First-principles data

| compound | space group | system | expt. | functional | volume [Å³/atom] |
|---|---|---|---|---|---|
| CdSnZn2Te4 | I-4 | - | - | PET-OMat-S (machine-learned potential) | 35.1 |
| TaCuSn | P6_3/mmc | - | - | DFT-PBEsol | 16.5 |
| MgLaCu2 | Fm-3m | +1.2% biaxial strain in the (111) plane | - | r2SCAN-L | 20.5 |
| Ba2IrCu | R3m | at 1 GPa | - | HSE03+SOC | 33.9 |
| K4Cu4SeS3 | Imm2 | -1.2% biaxial strain in the (010) plane | - | DFT (r2SCAN) | 21.8 |
| Pb2SiS4 (lead thiosilicate) | Ama2 | - | Pb2SiS4 (P21/c): volume = 24.43 Å³/atom (diffraction) | DFT (r2SCAN) | 25.0 |
| Ga3AlN4 | P-43m | +0.8% biaxial strain in the (001) plane | - | DFT (r2SCAN) | 11.3 |
| TaPd | P4/nmm | +0.8% uniaxial strain along [100] | - | SevenNet-0 (machine-learned potential) | 16.8 |
| L12 TiPd3 | Pm-3m | -0.75% biaxial strain in the (111) plane | unstrained TiPd3 (Pm-3m): volume = 13.94 Å³/atom (diffraction) | DFT (r2SCAN) | 14.6 |
| MgYAg2 | P4/mmm | - | - | OFR2 | 20.5 |
| HfSnO4 | Cmmm | at 2.5 GPa | - | DFT (LDA) | 11.9 |
| BaGa | R-3m | +3% uniaxial strain along [11-20] | - | DFT (r2SCAN) | 40.3 |